Simulation summary

Q: What does HSE12s give for CuAu-type NbIr?
A: The atomic volume is 15.6 A^3/atom.
In experiments on it, the volume is 15.68 Å³/atom (diffraction).

Task: estimate the DFT-PBEsol result for Na₂PdO₂ [No. 36] (remark: doubtful).
Answer: electron effective mass 1.33 m_0